Calculations on MnRh$_2$Al$_3$ [P4/mmm] (+1% biaxial strain in the (110) plane) with DFT-r2SCAN yield a mean atomic volume of 13.5 Å³ per atom.
Calculations on Sc$_6$Ga$_2$C [Fm$\bar{3}$m] (on the lattice of Sc6Ga2O) with DFT-r2SCAN (remark: doubtful: the average over energy may be far from the value at the Fermi level itself, and can even change the other way) yield a N(E) within ~0.2 eV of E$_F$ of 0.816 states/eV per atom.
Calculations on SnSiO$_4$ [Pnc2] with DFT-PBEsol yield a static dielectric constant ε$_0$ of 16.8.
Calculations on Ti$_2$CGe MAX phase (+1.5% biaxial strain in the (10-10) plane) with WC yield a mean atomic volume of 13.3 Å³ per atom.
With DFT-HSE06, we obtain for Mo$_2$CoB$_2$ [Immm] (+1% biaxial strain in the (001) plane) a lowest zone-center optical phonon frequency (negative if imaginary) of 206.0 cm-1.
With DFT (LDA), we obtain for Cu$_3$Ir$_4$Ge$_2$ [P$\bar{3}$m1] a N(E) within ~0.2 eV of E$_F$ of 0.531 states/eV per atom.
Calculations on WMo$_3$Te$_8$ [Imm2] (+1.5% biaxial strain in the (010) plane) with r²SCAN+rVV10 yield a lowest zone-center optical phonon frequency (negative if imaginary) of 22.90 cm-1.
Calculations on Y$_2$ZrScP$_2$ [Immm] (+0.8% biaxial strain in the (001) plane) with WC yield a calculated bandgap of 0.00 eV.
Calculations on Ge2Si [P3m1] (-2.25% biaxial strain in the (0001) plane, other dimensions held) with GLLB-SC yield a calculated bandgap of 0.63 eV.
With DFT (LDA), we obtain for LaY2Si6 [R-3m] a formation enthalpy of -0.64 eV per atom.
With DFT-PBEsol, we obtain for W$_5$Nb$_3$ [P$\bar{4}$m2] a VRH shear modulus G of 74.07 GPa, a Young's modulus E in the Hill approximation of 202.8 GPa, a single-crystal elastic constant C11 of 483.6 GPa, a single-crystal elastic constant C12 of 146.0 GPa, a single-crystal elastic constant C13 of 148.6 GPa and a single-crystal elastic constant C33 of 463.3 GPa.
Calculations on Ba2IrZnO6 [Fm-3m] (at 6 GPa) with DFT-HSE06 (remark: not the ground state) yield a lowest zone-center optical phonon frequency (negative if imaginary) of 124.7 cm-1.
Calculations on vanadium monosulfide (VS) [Pnma] (+2.25% shear strain between [001] and [100]) with DFT-PBEsol yield an average nearest-neighbor distance of 2.304 angstrom, a minimum first-shell coordination distance d$_{min}$ of S of 2.285 angstrom and a longest S–neighbour distance in the first coordination sphere of 2.498 angstrom.
With DFT-PBEsol, we obtain for Sc$_6$Tl$_2$InS$_3$ [C2/m] a lowest zone-center optical phonon frequency (negative if imaginary) of 57.43 cm-1.
With r²SCAN+SOC, we obtain for h-BN-type ZnO [P63/mmc] a mean atomic volume of 11.3 Å³ per atom. When ZnO (P63mc) is measured, the volume is 11.90 Å³/atom (293 K, diffraction).
With DFT (LDA), we obtain for Ga$_3$Al$_2$AsSb$_4$ [Imm2] (remark: doubtful: it includes the strain energy of another functional's geometry) a formation enthalpy of -0.16 eV per atom.
Calculations on KNaAg$_2$C$_4$N$_4$ [P2/m] (at 2 GPa) with DFT-HSE06 (remark: without LO-TO splitting) yield a highest phonon wavenumber at q = 0 (without LO–TO splitting) of 2262 cm-1.
Calculations on BeZn$_5$O$_6$ [P31m] with DFT-r2SCAN yield a calculated bandgap of 1.80 eV.
Calculations on LaMn2O6 [P-31m] with DFT-HSE06 yield a calculated bandgap of 0.00 eV.
Calculations on kesterite silver zinc tin sulfide (at 8 GPa) with PET-OMAD-S (machine-learned potential) (remark: without LO-TO splitting) yield a highest phonon wavenumber at q = 0 (without LO–TO splitting) of 384 cm-1.
With DFT-PBEsol, we obtain for Ga$_4$AlN$_2$As$_3$ [R3m] (remark: without LO-TO splitting) a highest phonon wavenumber at q = 0 (without LO–TO splitting) of 677 cm-1.
Calculations on palladium diselenide (PdSe$_2$) [P2$_1$/c] (-1% biaxial strain in the (001) plane) with rVV10 yield a lowest zone-center optical phonon frequency (negative if imaginary) of 65.75 cm-1.
Calculations on GaSc$_3$N$_4$ [C2/m] with MACE-MPA-0 (machine-learned potential) yield a mean atomic volume of 11.0 Å³ per atom.
Calculations on GeSc$_2$SeTe$_3$ [R3m] with DFT (LDA) yield a formation enthalpy of -0.96 eV per atom.
Calculations on Sr$_4$SSe$_3$ [P4/mmm] with DFT-HSE06 yield a calculated smallest direct gap of 3.152 eV.
With DFT-r2SCAN, we obtain for Cd4Cu4As3P [I4mm] a mean atomic volume of 17.5 Å³ per atom.
With DFT-PBEsol, we obtain for TaNb$_5$S$_6$ [P$\bar{3}$1m] (+3% biaxial strain in the (0001) plane) (remark: doubtful) an E$_{strained}$ − E$_{unstrained}$ of 24.55 meV/atom.
With MACE-MPA-0 (machine-learned potential), we obtain for Cs2SrCaBr6 [Fm-3m] a formation enthalpy of -2.15 eV per atom.
With sX-LDA, we obtain for cubic perovskite BaFeO$_3$ (at 6 GPa) a calculated bandgap of 0.00 eV.
Calculations on Zn$_3$CdSSe$_2$Te [P1] (+0.8% uniaxial strain along [001]) with DFT-PBEsol (remark: doubtful) yield a static dielectric constant ε$_0$ of 11.0.
With r²SCAN+D4, we obtain for CsRbC2N2 [Pmm2] (remark: doubtful: the cell and its end members may not have kept one structure) a ΔE$_{mix}$ vs. Pmmn RbCN and Pmmn CsCN of 9.902 meV/atom.
Calculations on BeO [F-43m] with AM05 yield a static dielectric constant ε$_0$ of 7.1. In the lab, BeO (P63mc) shows a static permittivity of 6.8 (99.5% BeO ceramic).